crystal & symmetry & case & theory & calculated minimum direct band gap [eV] & experiment \\
\hline
diamond (carbon) & - & (110)-oriented surface, H-terminated 8.8 Å slab & DFT (PBE) & 2.124 & bulk C (Fd-3m): smallest direct gap = 7.3 eV (ultraviolet reflectance with Kramers-Kronig analysis) \\
CdHgSeTe (11$\bar{2}$0) surface & P3m1 & 4.5 Å thick film & r2SCAN meta-GGA & 2.099 & - \\
InGa$_2$AlP$_4$ (010) surface & Cm & 9.9 Å thick film & DFT (PBE) & 1.417 & - \\
SC16 aluminum arsenide (001) surface & - & 13.9 Å thick film & HSE06@PBE & 1.734 & bulk AlAs (zincblende, F-43m): smallest direct gap = 3.02 eV (300 K, earlier measurement quoted from literature) \\
Mg$_2$PCl (11$\bar{2}$0) surface & P$\bar{6}$m2 & 4.5 Å thick film & PBE0@PBE & 3.823 & - \\
ordered In$_{0.2}$Al$_{0.8}$Sb & Imm2 & - & HSE06 hybrid DFT & 1.570 & - \\
Sc$_2$InN$_3$ (10$\bar{1}$0) surface & P$\bar{3}$m1 & 11.3 Å thick film & DFT (PBE) & 0.385 & - \\
ruthenium ditelluride & - & thin film exposing the (010) face, thickness ~13 Å, Se replacing the outermost Te atoms & HSE06 hybrid DFT & 1.045 & - \\
ferroelectric sodium nitrite & - & - & HSE06@PBE & 4.534 & optical gap = 3.22 eV (77 K, optical absorption onset) \\
ordered Ge$_{0.5}$Si$_{0.5}$O$_2$ & Cmmm & - & DFT (PBEsol) & 2.575 & - \\
InGaAlAs3 & Cm & (010) surface, 4.1 Å film & HSE06@PBE & 2.430 & - \\
TiSSe & R3m & isolated sheet, 1L & PW91 & 0.868 & - \\
chalcopyrite MgSnP$_2$ & - & - & revTPSS & 1.376 & - \\
Bi$_2$InSbTe$_6$ & Pm & isolated sheet, 1L & RPBE+D3 & 0.918 & - \\
MoSSe & P6$_3$mc & - & PBE+D3(BJ) & 1.577 & - \\
rhombohedral Bi2Te3 & R-3m & sheet, 2 layers & PBE+D3(BJ) & 0.588 & bulk Bi2Te3 (R-3m): smallest direct gap = 0.18 eV \\